{"formula": "titanium dioxide (TiO2)", "sg": "P42/nmc, No. 137", "xc": "BLYP", "volume per atom [Å³ per atom]": 11, "experimental value": "TiO2 (P42/mnm): volume 10.41 Å³/atom (diffraction)"}
{"formula": "Ga2HgO6Pb2", "sg": "R-3m, No. 166", "xc": "r2SCAN", "theoretical minimum direct band gap [eV]": 1.869}
{"formula": "GeInSbTe4", "sg": "I-4m2, No. 119", "xc": "PBE", "volume per atom [Å³ per atom]": 32}
{"formula": "CeSbSi2Ti2", "sg": "P4mm, No. 99", "xc": "PBEsol", "near-Fermi-level density of states (DOS, window half-width ≈ 0.2 eV) [states/eV per atom]": 1.810, "spin polarization near E_F [%]": 35.76, "largest single-site spin moment (m_max) [μ_B]": 0.576}